Calculated properties

crystal & space group & case & experiment & functional & remark & result \\
\hline
In5Ga2P5As2 & R3m & pressurized to 1 GPa & - & HSE06 & - & lowest q = 0 optical phonon frequency ν_opt (minus sign if imaginary) 31.61 1/cm \\
2H-niobium disulphide & - & sheared by +6.75% between the [1-100] and [0001] axes & - & HSE06+D3(BJ) & - & lowest q = 0 optical phonon frequency ν_opt (minus sign if imaginary) 30.03 1/cm \\
YAlF6 & Fm-3m & - & - & revTPSS & - & mean atomic volume 15.9 Å³/atom \\
B20 ruthenium monosilicide & - & biaxial ε∥ = -1%, (111) plane & - & PBEsol & - & mean atomic volume 12.7 Å³/atom \\
ordered Mg0.2Cd0.4Zn0.4S & Imm2 & biaxial ε∥ = +0.5%, (001) plane & - & PBEsol & - & lowest q = 0 optical phonon frequency ν_opt (minus sign if imaginary) 43.62 1/cm \\
Mg3SnS4 & P4/mmm & sheared by +3.6% between the [100] and [001] axes & - & r²SCAN & - & density of states within about 0.2 eV of the Fermi energy 0.018 states/eV per atom; E(ε) − E(0) 3.046 meV atom⁻¹; tangential stress 1.379 GPa \\
β-silver aluminum oxide & - & sheared by +3.6% between the [001] and [010] axes & - & r²SCAN & - & static dielectric constant 8.9 \\
TiGaB & P-6m2 & biaxial ε∥ = -0.5%, (0001) plane & - & LDA & - & density of states within about 0.2 eV of the Fermi energy 0.157 states/eV per atom; mean Fermi velocity ⟨vF⟩ 3.029 10⁵ m/s; E(ε) − E(0) 0.816 meV atom⁻¹; average of the two in-plane principal stresses (tension taken as positive) -2.418 GPa \\
cinnabar-type CdTe & P3121 & -0.5% uniaxial strain along [1-100] & unstrained CdTe (F-43m): volume = 34.01 Å³/atom (diffraction) & r²SCAN & - & mean atomic volume 31.4 Å³/atom \\
Mg2CuAlSe4 & I-42m & biaxial ε∥ = -1.5%, (100) plane & - & HSE06 & - & lowest q = 0 optical phonon frequency ν_opt (minus sign if imaginary) 65.04 1/cm \\
CdI2-type silicon(IV) sulfide & - & pressurized to 3 GPa & SiS2 (bulk chain structure of edge-sharing tetrahedra, Ibam) at ambient pressure: highest zone-centre phonon = 630 cm⁻¹ (Raman) & r2SCAN+D3(BJ) & without LO-TO splitting & highest optical phonon frequency at Γ 586 1/cm \\
ordered AlSeCl0.5Br0.5 & Cm & - & - & rVV10 & - & mean atomic volume 28.4 Å³/atom \\